Crystal & Space group & measured & Method & Result \\
\hline
orthorhombic K$_{2}$P$_{2}$Pd & No. 63 & volume = 26.05 Å³/atom (diffraction) & PBE & mean atomic volume 27.2 Å³/atom \\
Na2MnScO3F & P63mc & - & r2SCAN+U & mean atomic volume 12.1 Å³/atom \\
hexagonal BBeHf & No. 194 & - & r²SCAN & magnetization M 0.00 μ_B/atom \\
rhombohedral Bi$_{2}$Li$_{4}$Sr & No. 166 & - & r²SCAN & crystal density 5.14 g cm⁻³; energy relative to competing phases -5 meV/atom; cohesive energy of the solid 2.61 eV per atom \\
ScNi3B2 & P6/mmm & - & r²SCAN & computed bandgap 0.00 eV \\
monoclinic NiO$_{5}$PV & No. 15 & - & r2SCAN+U & magnetization M 0.50 μ_B/atom \\
triclinic F$_{6}$Pb$_{2}$Sn & No. 2 & - & PBE & magnetization M 0.00 μ_B/atom \\
rhombohedral I$_{6}$ThTi & No. 146 & - & r2SCAN+rVV10 & computed bandgap 0.83 eV \\